Calculated properties

1. B2 BaTe, biaxially strained by -1.5% in the (001) plane: PBEsol calculated smallest valence-to-conduction band gap at the same k-point 0.779 eV
2. Rb2CaMgAs2 [P-4m2]: rVV10 calculated smallest valence-to-conduction band gap at the same k-point 1.044 eV
3. CdHgZn2S4 [R3m, no. 160], -1.5% [11-20] uniaxial strain: PBEsol calculated smallest valence-to-conduction band gap at the same k-point 0.555 eV
4. Ba2Nb2O7 [C2/m], -1.5% uniaxial strain along [010]: DD-RSH-CAM calculated smallest valence-to-conduction band gap at the same k-point 7.709 eV
5. In3GaPAs3 [P3m1]: r²SCAN calculated smallest valence-to-conduction band gap at the same k-point 0.208 eV
6. BaPb3O4 [I4mm, no. 107], with the lattice vectors of SrPb3O4: DD-RSH-CAM calculated smallest valence-to-conduction band gap at the same k-point 3.833 eV
7. KGe2H3O5 [P1, no. 1]: HSE06 calculated smallest valence-to-conduction band gap at the same k-point 3.128 eV, Voigt–Reuss–Hill shear modulus 13.65 GPa, Hill-averaged Young's modulus 36.45 GPa, Poisson's ratio from the Hill-averaged bulk and shear moduli 0.335, longitudinal acoustic velocity (polycrystalline average) 4.530 km s⁻¹, S-wave velocity of the polycrystalline material 2.256 km s⁻¹
8. CdPbSeTe [P3m1, no. 156]: HSE06 calculated smallest valence-to-conduction band gap at the same k-point 1.825 eV
9. NaLi2As [R3m, no. 160]: M11 calculated smallest valence-to-conduction band gap at the same k-point 4.653 eV
10. 6H-SiC [P6_3mc, no. 186], at p = 7.5 GPa: PBEsol calculated smallest valence-to-conduction band gap at the same k-point 3.015 eV [observed: SiC (cubic, F-43m) at ambient pressure: smallest direct gap 6.0 eV (300 K)]
11. B2PAs [P-4m2, no. 115], at p = 16 GPa: HSE06 calculated smallest valence-to-conduction band gap at the same k-point 1.922 eV
12. YScIn2N4 [Pmm2], -1% uniaxial strain along [001]: DD-RSH-CAM calculated smallest valence-to-conduction band gap at the same k-point 2.677 eV
13. YIn2GaN4 [P3m1, no. 156], with the lattice vectors of ScIn2GaN4: HSE06 calculated smallest valence-to-conduction band gap at the same k-point 1.918 eV
14. Cd2MgS3 [P63mc]: vdW-DF-cx calculated smallest valence-to-conduction band gap at the same k-point 1.725 eV
15. SrHfO3 [Cmcm, no. 63], biaxially strained by +1.5% in the (010) plane: r2SCAN+D3(BJ) calculated smallest valence-to-conduction band gap at the same k-point 4.492 eV [observed: SrHfO3 (Pnma): band gap 6.1 eV (film, spectroscopic ellipsometry)]
16. Ga3P2As [P3m1, no. 156]: HSE12 calculated smallest valence-to-conduction band gap at the same k-point 2.501 eV
17. GaAlB2Sb4 [Amm2]: r²SCAN (remark: doubtful: the gap is so narrow that the bands may be crossed or inverted) calculated smallest valence-to-conduction band gap at the same k-point 0.114 eV
18. CsK3Zn2Se4 [Cm, no. 8]: RS-DDH calculated smallest valence-to-conduction band gap at the same k-point 3.794 eV
19. Sr2PtH4 [I4/mmm, no. 139], biaxially strained by +2% in the (001) plane: r²SCAN calculated smallest valence-to-conduction band gap at the same k-point 1.588 eV
20. Cs3PO2S2 [Imm2, no. 44]: r²SCAN calculated smallest valence-to-conduction band gap at the same k-point 3.538 eV
21. RbTlIn2Cl4 [P2/m], +1.2% biaxial strain in the (010) plane: HSE06 calculated smallest valence-to-conduction band gap at the same k-point 2.916 eV
22. Hg2Zn4S3Se3 [P3m1, no. 156], +2% [0001] uniaxial strain: DD-r2SCANH calculated smallest valence-to-conduction band gap at the same k-point 1.653 eV
23. Ge3S5Se [Cm, no. 8]: B1WC calculated smallest valence-to-conduction band gap at the same k-point 1.118 eV
24. orthorhombic CsPbBr3 [Pnma, no. 62], +2.4% [100] uniaxial strain, lateral dimensions fixed: HSE06 calculated smallest valence-to-conduction band gap at the same k-point 3.874 eV